triclinic Sn2Ti2TeS3Se4 in P1; MACE-MPA-0 (machine-learned potential); volume per atom 31.3 Å³/atom
Ge3Sn3C2 in Pmm2; r²SCAN; volume per atom 20.1 Å³/atom
rhombohedral Sr2P in R-3m; rVV10; volume per atom 41.6 Å³/atom
tetragonal Ga3Ni2Co in P4/mmm, pressurized to 4 GPa; r²SCAN; volume per atom 11.5 Å³/atom
monoclinic Ge3S5Se in Cm; rVV10; volume per atom 21.0 Å³/atom
tetragonal CuAgTi2 in P4mm; r²SCAN+SOC; volume per atom 15.5 Å³/atom
trigonal HgCd2Mg3S6 in P3m1; PET-OMat-S (machine-learned potential); volume per atom 24.8 Å³/atom
monoclinic Al3Cd3Sb3S2O in Cm; r²SCAN; volume per atom 25.6 Å³/atom
tetragonal Cu8Mn in I4/mmm; r²SCAN+rVV10 (remark: not the ground state); volume per atom 11.7 Å³/atom
ZnAgCu in I4mm; HSE06; volume per atom 14.7 Å³/atom
orthorhombic CdPb3STe3 in Amm2; r²SCAN; volume per atom 33.2 Å³/atom
trigonal RuPbTeO6 in P312, +1% isotropic strain within the (0001) plane; r²SCAN; volume per atom 14.4 Å³/atom
Nb2W2VC5 in P3m1; PET-OMat-S (machine-learned potential); volume per atom 10.8 Å³/atom
CrVO4-type InPO4 in Cmcm; PET-OMAD-S (machine-learned potential); volume per atom 12.2 Å³/atom; vs lab value: volume = 11.75 Å³/atom (diffraction)
orthorhombic NbTi2N3 in Immm; r²SCAN+D3(BJ)-ATM; volume per atom 9.8 Å³/atom
Rh2In3 in P-3m1, at 4 GPa; PET-OMat-S (machine-learned potential); volume per atom 19.1 Å³/atom
monoclinic SnZrHfS6 in Cm; rVV10; volume per atom 23.4 Å³/atom
CoZn in Pm-3m; GGA-PBEsol; volume per atom 11.3 Å³/atom
LiNbO3-type TiZnO3; LDA; volume per atom 9.9 Å³/atom
tetragonal Sn2VTa in I4mm, pressurized to 2 GPa; GGA-PBEsol; volume per atom 20.0 Å³/atom
monoclinic BiAsSe in C2/m, pressurized to 1.5 GPa; BEEF-vdW; volume per atom 28.3 Å³/atom
orthorhombic Ni3Nb in Fmmm; GGA-PBEsol; volume per atom 11.9 Å³/atom; vs lab value: Ni3Nb (Pmmn): volume = 12.44 Å³/atom (diffraction)
tetragonal SnNbSc in P4/nmm; HSE06; volume per atom 21.5 Å³/atom
triclinic AlPTe3Se in P1; SevenNet-l3i5 (machine-learned potential); volume per atom 31.8 Å³/atom
rhombohedral Al2GaB2P5 in R3m; PET-OMat-S (machine-learned potential); volume per atom 17.0 Å³/atom
tetragonal SiO2 in I-4; vdW-DF2; volume per atom 16.3 Å³/atom; vs lab value: SiO2 (P3221): volume = 12.57 Å³/atom (diffraction)
Ge4S2SeTe in C2/m; PET-OMat-S (machine-learned potential); volume per atom 22.5 Å³/atom
orthorhombic AlNi in Pmmn; LDA; volume per atom 11.7 Å³/atom; vs lab value: AlNi (Pm-3m): volume = 11.96 Å³/atom (diffraction)
tetragonal Zn2LaMg2 in I4/mmm; LDA; volume per atom 21.5 Å³/atom
trigonal Pt2ZrS3Se3 in P3m1; r²SCAN+D3(BJ); volume per atom 21.3 Å³/atom
tetragonal Ni2PdPtSi2 in P4mm, +1.6% uniaxial strain parallel to [001]; GGA-PBEsol; volume per atom 12.5 Å³/atom
tetragonal ZnMgSe2 in P-4m2, pressurized to 2 GPa; LDA; volume per atom 23.3 Å³/atom